Task: estimate the r2SCAN+rVV10 result for SrIrGe (P4/nmm).
Answer: formation enthalpy -0.65 eV/atom

Task: estimate the hybrid DFT (HSE06) result for the (010) AuV2S4 surface (Imm2) (outermost layer Au, subsurface 2 S, from the bulk band edges).
Answer: E_vac − E_VBM 4.95 eV

Q: What does DFT (r2SCAN) give for the (001) surface of BaSrSn (Pnma) (ending in Ba over Sn)?
A: The computed surface bandgap E_g is 0.31 eV.

Task: estimate the DFT (r2SCAN) result for a dilute Mg dopant in Cr3PdN (P-4m2) (remark: it replaces Cr).
Answer: solution energy E_sol at solute saturation 0.87 eV and change in volume on solute incorporation 2.9 Å³ per solute atom

Task: estimate the r2SCAN+rVV10 with HSE06 band edges result for the point defect F_S in K2ThSeS2 (C2/m) (remark: further charges may be stable).
Answer: zero-phonon line for hole capture in charge state 0 3.16 eV

Q: What does DD-RSH-CAM give for the point defect Si_Ga in BaGaSnH (P3m1)?
A: The transition level ε(+/0) measured from the VBM is 0.82 eV and the donor ionization energy (+/0) is 0.00 eV.

Q: What does hybrid DFT (HSE06) give for Ga on Zr's site next to Mg on Zr's site in monoclinic ZrO2 (P21/c) (remark: shallow levels aren't counted)?
A: The lowest stable charge state is -3 e.

Q: What does DFT (r2SCAN) give for a substitutionally disordered alloy of LuV0.5As0.5O4 (I41/amd)?
A: The cell volume per atom is 12.7 A^3/atom.

Task: estimate the r2SCAN+U result for beta-BaV2(P2O7)2.
Answer: cell volume per atom 13.6 A^3/atom
Experimentally, BaV2(P2O7)2 (C2/c) has a volume of 12.52 Å³/atom (diffraction).

Task: estimate the DFT (r2SCAN) result for the (311) spinel magnesium indate surface (Fd-3m) (outermost layer half a plane of In, subsurface 3 O).
Answer: surface formation energy 1.64 J m⁻²

Task: estimate the hybrid DFT (HSE06) result for CrBrCl2 (C2/m).
Answer: computed bandgap in the monolayer limit 3.62 eV

Q: What does DFT (r2SCAN) give for AlVO4 (aluminium orthovanadate) (P-1)?
A: The formation enthalpy is -2.86 eV/atom.

Task: estimate the r2SCAN with HSE06 band edges result for vanadium incorporated on the Ti sublattice in Ca2TiO4 (Pnma).
Answer: no. of unpaired electrons for defect charge +1 0.00, no. of unpaired electrons for defect charge 0 1 and no. of unpaired electrons for defect charge -1 2

Task: estimate the hybrid DFT (HSE06) result for the point defect S_Ga in Ga2TeS2 (Cc) (site 4a at 0 0.07 0) (remark: further charges may be stable).
Answer: transition level ε(+/0) measured from the VBM 0.78 eV, donor ionization energy (+/0) 1.75 eV, acceptor ionization energy (0/-) 1.14 eV, transition level ε(0/-) measured down from the CBM 1.39 eV, transition level ε(-/3-) measured from the VBM 1.91 eV and transition level ε(-/3-) measured down from the CBM 0.62 eV

Task: estimate the r2SCAN with HSE06 band edges result for SrCu2GeSe4 (Ama2).
Answer: p-type limit of E_F − E_V -0.03 eV and n-type Fermi-level limit below the conduction band edge 0.87 eV

Task: estimate the r2SCAN+rVV10 with HSE06 band edges result for Nb vacancy in NbSe2Cl2 (P-1) (remark: further charges may be stable).
Answer: transition level ε(-/2-) measured from the VBM 1.59 eV and transition level ε(-/2-) measured down from the CBM 0.28 eV